formula & symmetry & case & theory & remark & result & experimental value \\
\hline
Mg2Cd2SeTe3 & Amm2 & - & PBEsol & - & median optical transition energy 4.565 eV & - \\
Ga7AlSe8 & P3m1 & - & r²SCAN+D3(BJ) & - & a 3.752 Å; lattice parameter c 32.27 Å; mass per unit volume 4.841 g/cc; mean nearest-neighbour distance 2.445 Å & - \\
Na4ZnAs2 & R-3m & - & r²SCAN & - & directionally averaged hole effective mass (harmonic mean) 0.761 mₑ & - \\
PdHgIn4 & P4/mmm & at the lattice parameters of PdZnIn4 & PBEsol & - & calculated band-gap energy 0.00 eV & - \\
VAu4 & C2/m & (100) in-plane biaxial strain of +3% & r²SCAN & doubtful: the cells may be in different spin or electronic states, so their differences needn't come from the stated change & cell volume per atom 17.3 Å^3/atom & - \\
TaMn2Ga & P4/mmm & +3.6% biaxial strain in the (001) plane & PBEsol+SOC & - & average DOS within approximately ±0.2 eV of the Fermi level 0.713 states/eV per atom; highest spin magnetic moment among all atomic sites 1.174 μB; largest single-atom μ_orb (magnitude) 0.043 μB & - \\
Ga3BN3P & Cm & at 3 gigapascals & r²SCAN & - & calculated band-gap energy 0.00 eV & - \\
Ag2SiSeTe2 & Cmc2_1 & (100) in-plane biaxial strain of -0.8% & r²SCAN & - & directionally averaged hole effective mass (harmonic mean) 0.582 mₑ; ΔE vs. the undeformed cell 0.698 meV/atom; average in-plane normal stress (+ tensile, − compressive) -0.480 GPa & - \\
FeRuPt4Ni4 & P4mm & (110) in-plane biaxial strain of +0.75% & HSEsol & - & net magnetic moment μ 0.85 μB per atom & - \\
NbVZr2Ti4As4 & Amm2 & - & PBEsol & - & cell volume per atom 16.3 Å^3/atom & - \\
B2 CsBr & - & - & GW (G₀W₀@HSE06) & - & calculated direct band gap 7.182 eV & band gap = 7.3 eV \\
V2ReS6 & Cm & - & vdW-DF3-opt2 & - & ΔHf -1.03 eV/atom & - \\
SrMnSb2 & P4/nmm & - & LDA & - & highest spin magnetic moment among all atomic sites 3.306 μB & SrMnSb2 (orthorhombic Pnma): ordered moment = 4 μB (single crystal, for Mn, 80 K, single-crystal neutron diffraction) \\
TaWV2C4 & C2/m & - & HSE06 & - & cell volume per atom 9.7 Å^3/atom & - \\
ZnSnBi2 & P4/mmm & - & PET-OMat-S (machine-learned potential) & - & G_Hill 5.64 GPa; Young's modulus (Voigt–Reuss–Hill average) 16.26 GPa; elastic modulus C11 50.92 GPa; elastic modulus C12 44.30 GPa; elastic modulus C13 38.94 GPa; elastic modulus C33 75.15 GPa & - \\
In3Al2P3As2 & R3m & - & TASK & - & calculated direct band gap 1.835 eV & - \\